DFT results

hafnium zirconium titanium oxide (HfZrTi₂O₈) [No. 21], -0.8% uniaxial strain along [001] | MACE-MPA-0 (machine-learned potential) | atomic volume 13.2 A^3/atom
indium aluminum gallium oxide (InAl₂GaO₆) [No. 146], +1% biaxial strain in the (0001) plane | PET-OMAD-S+D3(BJ) (machine-learned potential) | atomic volume 9.7 A^3/atom
PtS₂ (platinum disulphide) [No. 164] | vdW-DF-cx | c44 52.59 GPa | νH 0.202
Na3Sb [Pmm2], at 1 GPa | WC (remark: doubtful) | electronic density of states near the Fermi level (within about 0.2 eV) 0.217 states/eV per atom | mean Fermi speed 6.865 10⁵ m/s
PdNiAg2 [Pmmm], spins ferromagnetic | DFT-PBEsol | largest local magnetic moment (spin contribution) 0.422 μB
LaYAl2O6 [P4/mmm], +1.5% shear strain between [110] and [001] | DFT-PBEsol | effective mass of electrons 0.50 m0
cesium rhodium silver carbide (Cs₄RhAgC₄) [No. 164] | DFT-PBEsol | calculated Eg (direct) 0.990 eV
beta-gallium monoselenide | r2SCAN+D4 | calculated band gap 1.33 eV; vs lab value: band gap = 2.0 eV
CrMnPt2Cd2 [Pm] | DFT-PBE | lattice parameter along the a axis 7.810 Å | b 4.335 Å | c 7.833 Å | density ρ 9.845 g/cm³ | mean nearest-neighbour distance 2.696 Å | lattice angle β of the conventional cell 113.3 °
barium strontium indium antimonide (BaSrIn₄Sb₄) [No. 164] | PET-OMat-S (machine-learned potential) | shear modulus (VRH average) 18.42 GPa | Hill-averaged Young's modulus 46.70 GPa | c11 60.81 GPa | c12 23.75 GPa | c13 20.71 GPa | c33 51.22 GPa
Cd₂SSe [No. 115], -2.4% biaxial strain in the (001) plane | DFT-PBE | calculated band gap 0.67 eV
titanium aluminum nitride (TiAl₃N₄) [No. 6] | DFT-PBE | atomic volume 11.1 A^3/atom
titanium vanadium silicide (TiVSi₂) [No. 25] | DFT-PBE | electronic density of states near the Fermi level (within about 0.2 eV) 0.588 states/eV per atom | mean Fermi speed 4.457 10⁵ m/s
iridium ruthenium germanide (IrRuGe₂) [No. 26] | DFT (LDA) | electronic density of states near the Fermi level (within about 0.2 eV) 0.460 states/eV per atom
potassium indium hafnium selenide (KInHf₂Se₆) [No. 38], at 4 GPa | DFT-PBEsol (remark: doubtful: the cell's symmetry or starting geometry may have kept it from a lower structure) | largest In–ligand distance in the first coordination shell 2.813 Å | ΔV/V -7.154 %
thorium osmium silicide (ThOs₂Si₂) [No. 139], +1.5% uniaxial strain along [001] | DFT-r2SCAN | atomic volume 17.5 A^3/atom